Calculations on SnIrTe4 (P2/m, #10) with r2SCAN+rVV10 yield a V/N of 27.3 Å³ per atom.
With PBEsol, we obtain for AlCo2Mn (P4/mmm, #123) a V/N of 11.1 Å³ per atom.
Calculations on Mn2MgO4 (Cmcm, #63) with PET-OMat-S (machine-learned potential) yield a V/N of 10.1 Å³ per atom. In the lab, Mn2MgO4 (I41/amd) shows a volume of 10.88 Å³/atom (diffraction).
With PBEsol, we obtain for SnCd4S3Se2 (I4/mmm, #139) (at 1 GPa) a V/N of 21.3 Å³ per atom.
Calculations on delafossite CuAlO2 (R-3m) with rigid-ion Morse (force field) yield a V/N of 9.8 Å³ per atom. In experiments on it, the volume is 10.04 Å³/atom (diffraction).
Calculations on Al8PAs3Sb4 (C2, #5) with r2SCAN yield a V/N of 25.6 Å³ per atom.
With r2SCAN+rVV10, we obtain for WNbSe5 (P2_1/m, #11) (+2.4% biaxial strain parallel to (100)) a V/N of 22.5 Å³ per atom.
Calculations on CaNiBr6 (R-3) with r2SCAN yield a V/N of 27.7 Å³ per atom.